Crystal, Symmetry, Case, Functional, Remark, Result, observed
TaTiGe₂Si₂, C2, -, HSE06, -, calculated VBM–CBM gap 0.0 eV, -
LiBeBi, P6₃mc, -, PBEsol, -, cell volume per atom 18 Å3/atom, -
La₂Co₂I, P-6m2, -, SCAN, -, DOS near EF (about ±0.2 eV) 0.714 states/eV per atom, -
TiCoCuSn, F-43m, -, r²SCAN, -, formation enthalpy -0.2 eV atom⁻¹, -
ZrNbGe, I4/mmm, -, r²SCAN, -, lattice constant a 3.869 Å; c 14.94 Å; D_calc 7.627 g/cm3; average nearest-neighbor distance ⟨dNN⟩ 2.778 Å; average distance from Ge to its 9 nearest neighbors 2.801 Å, -
LaPdMnGe₂, I-4m2, +1% (110) biaxial strain, HSE06, -, calculated VBM–CBM gap 0.0 eV, -
Ga₄P₂AsSb, Pmm2, -, PBEsol, -, electron effective mass m* 0.06 m_0, -
RbBrF₂, R-3m, -, HISS, -, calculated minimum direct band gap 5.593 eV; hole effective mass (harmonic mean over directions) 2.795 m_0; elastic stiffness constant C11 20.35 GPa; elastic stiffness constant C12 10.22 GPa; elastic stiffness constant C13 12.90 GPa; elastic stiffness constant C33 26.14 GPa, -
Pb₄Se₂STe, Cm, "uniaxial strain ∥ [001]: +2%, transverse dimensions constant", GFN1-xTB (tight binding), -, strain energy Es 4.395 meV per atom; tension-positive uniaxial stress 1.651 GPa, -
infinite-layer CaCuO₂, -, -, OFR2, -, cell volume per atom 12 Å3/atom, -
tetragonal GeP, -, -, PBEsol+D3(BJ), -, DOS near EF (about ±0.2 eV) 0.192 states/eV per atom; ⟨vF⟩ 15.54 10⁵ m/s; energy difference ΔE with respect to the P-3m1 phase -55.47 meV per atom, -
In₂B₃P₅, Imm2, -, r²SCAN, -, formation enthalpy -0.1 eV atom⁻¹, -
SrBiAsO6, P312, -, LDA, -, formation enthalpy -1.9 eV atom⁻¹, -
LaPt₂Al₃, P6/mmm, -, PBEsol, without LO-TO splitting, highest Γ-point phonon frequency 410 cm⁻¹, -
Zn₂OS, I-42d, -, TPSS, -, calculated VBM–CBM gap 1.2 eV, ZnO0.5S0.5 (alloy): band gap = 2.6 eV (films by pulsed laser deposition and ALD)
In₂Si₂O₇, P2₁/c, -, MACE-MPA-0+D3(BJ) (machine-learned potential), -, cell volume per atom 12 Å3/atom, "In2Si2O7 (C2/m): volume = 11.89 Å³/atom (300 K, diffraction)"
SrLaO₄, Cm, +1.5% (100) biaxial strain, HSE06, -, DOS near EF (about ±0.2 eV) 0.438 states/eV per atom, -
RuCuGa2, P4/mmm, -, LDA (VWN), -, calculated VBM–CBM gap 0.0 eV, -
wurtzite BeO, P63mc, at 6 GPa, mBJ, -, calculated minimum direct band gap 9.895 eV, "BeO (wurtzite, P63mc) at ambient pressure: band gap = 10.6 eV"
Na₂TaBiO₆, R3, +1.6% (0001) biaxial strain, PBEsol, -, cell volume per atom 13 Å3/atom, -
Cs2Cd2SSe2, C2/m, -1% biaxial strain in the (100) plane, evGW@r2SCAN, -, calculated minimum direct band gap 3.029 eV, -
AuIrO₂, P6₃/mmc, fixed AuAlO₂ cell, LDA+U, without LO-TO splitting, highest Γ-point phonon frequency 809 cm⁻¹, -
Ca2S3O3, C2, -, r²SCAN, -, cell volume per atom 17 Å3/atom, -
LaPtGa2Al, Imm2, -, optB88-vdW, -, DOS near EF (about ±0.2 eV) 0.465 states/eV per atom, -